DFT results

PBE gives beta-MoGe2 (I4/mmm) a lowest zone-centre optic mode frequency (negative when imaginary) of 182.9 cm-1. MS2 gives Ge2Mn2O5 (P-3m1, #164) a density of states within about 0.2 eV of the Fermi energy of 0.369 states/eV per atom, a near-EF spin polarization of -67.14 % and a highest spin moment of any atom of 2.609 Bohr magnetons. PBE+D3(BJ) gives ZrSe2 (Pca21) a volume of 22.6 Å³ per atom. PBEsol gives CaBAs (C2/m) (-3.6% biaxial strain in the (001) plane) a density of states within about 0.2 eV of the Fermi energy of 0.700 states/eV per atom, a strain energy Es of 14.96 meV/atom and an average in-plane normal stress (+ tensile, − compressive) of -2.948 GPa. PBEsol gives Ba2SrCaTi4O12 (I4/mmm, #139) a theoretical smallest valence-to-conduction band gap at the same k-point of 1.913 eV. rev-vdW-DF2 gives ordered Sn0.75Ge0.25O (Cm, #8) a volume of 17.2 Å³ per atom. PET-OMAD-S (machine-learned potential) gives W3VGeSi7 (I4mm, #107) a G_Hill of 158.3 GPa, a modulus of elasticity (Hill average) of 376.7 GPa, an elastic stiffness constant C11 of 428.9 GPa, an elastic stiffness constant C12 of 58.62 GPa, an elastic stiffness constant C13 of 94.77 GPa and an elastic stiffness constant C33 of 471.2 GPa. PBE predicts that MnFe2Pd2Ni7 (Pmm2, #25) (+0.8% uniaxial strain along [010]) has a magnetic moment per atom of 1.22 μB per atom. PBEsol gives YFe2 (Fd-3m) (on the lattice of ZrFe2) a density of states within about 0.2 eV of the Fermi energy of 0.771 states/eV per atom, a near-EF spin polarization of 1.21 % and a highest spin moment of any atom of 1.491 Bohr magnetons. When unstrained YFe2 (MgCu2 type, Fd-3m) is measured, the ordered moment is 1.77 μB (for Fe). PBE predicts that ordered Zr0.5Ti0.5N (P4/mmm, #123) (+0.5% uniaxial strain along [001]) (remark: without LO-TO splitting) has a highest Γ-point phonon frequency of 551 cm-1. PBEsol predicts that CuPt-ordered Ga0.5In0.5Sb has an energy relative to the ordered P-4m2 structure of 6.074 meV/atom. PBE predicts that Ca2Hf2SnCl5 (Immm, #71) has a density of states within about 0.2 eV of the Fermi energy of 0.318 states/eV per atom. r2SCAN gives Sr2PbSnO6 (Fm-3m, #225) (remark: doubtful) a direction-averaged hole mass mh (harmonic mean) of 1.089 m₀. PBE gives SnSi4C5 (R3m) a volume of 11.6 Å³ per atom. LDA gives W3MoS2Se6 (P3m1, #156) a me* of 0.67 m₀. PBE+D3(BJ) gives ZrSSe (P-6m2) (on the lattice of MoSSe) a theoretical band gap of 0.00 eV. When unstrained ZrSSe (alloy, P-3m1) is measured, the band gap is 1.32 eV (optical absorption). PBE predicts that Cr3SiO8 (Pmmm, #47) (+2.4% uniaxial strain along [001], other dimensions held) has a density of states within about 0.4 eV of the Fermi energy of 0.325 states/eV per atom, a near-EF spin polarization of 99.50 %, a highest spin moment of any atom of 1.791 Bohr magnetons, a strain energy Es of 7.359 meV/atom and an applied uniaxial stress (σ > 0 for tension) of 10.36 GPa. PBE gives ZrSiO4 (P2) (remark: doubtful) a direction-averaged hole mass mh (harmonic mean) of 2.286 m₀. PBEsol gives TlNaNiF4 (I4mm, #107) a magnetic moment per atom of 0.29 μB per atom. PBEsol predicts that Pt2Ni2GeSi3 (Pm, #6) (+0.5% uniaxial strain along [010]) has a maximum distance from Ge to its first-shell neighbors of 2.822 Å and a strain averaged over the two transverse directions of -0.190 %. WC predicts that ordered Hf0.8Ti0.2Si (Immm, #71) has a density of states within about 0.2 eV of the Fermi energy of 0.262 states/eV per atom. optB86b-vdW predicts that WVS2Se2 (P3m1) (at 1.5 GPa) has a density of states within about 0.2 eV of the Fermi energy of 0.303 states/eV per atom, a near-EF spin polarization of -34.91 % and a highest spin moment of any atom of 0.707 Bohr magnetons. PBEsol0 predicts that ScIn2BN4 (P3m1, #156) has a theoretical band gap of 2.26 eV. MACE-MPA-0 (machine-learned potential) predicts that LaMg2Al3 (P6/mmm, #191) has an E_f of -0.20 eV per atom. PBE predicts that MgHgSe2 (R3m) (-1.6% biaxial strain in the (0001) plane) has a strain energy Es of 3.695 meV/atom and an average in-plane normal stress (+ tensile, − compressive) of -1.289 GPa. PBE+D3(BJ) gives ordered SnS1.25Se0.75 (P3m1, #156) (on the lattice of Mo4S5Se3) a density of states within about 0.4 eV of the Fermi energy of 0.509 states/eV per atom. PBE predicts that Gd2CuO4 (I4/mmm, #139) (+3% biaxial strain in the (001) plane, other dimensions held) (remark: doubtful) has a density of states within about 0.2 eV of the Fermi energy of 0.136 states/eV per atom and a near-EF spin polarization of 17.23 %. PBEsol predicts that ordered In0.5Ga0.5 (R-3m, #166) has a crystallographic density Dx of 6.955 g/cm³. GW (G0W0@PBE) gives Ba2H3NO6 (P-62m, #189) a theoretical smallest valence-to-conduction band gap at the same k-point of 5.780 eV. r2SCAN gives Ru3IrO8 (Cmmm, #65) (-2% biaxial strain in the (010) plane) a volume of 10.2 Å³ per atom. GLLB-SC gives InGa4YN6 (P3m1, #156) (-1% biaxial strain in the (0001) plane) a direction-averaged hole mass mh (harmonic mean) of 0.748 m₀. vdW-DF gives MnSe (R-3m, #166) (+2% biaxial strain in the (0001) plane) a magnetic moment per atom of 0.00 μB per atom.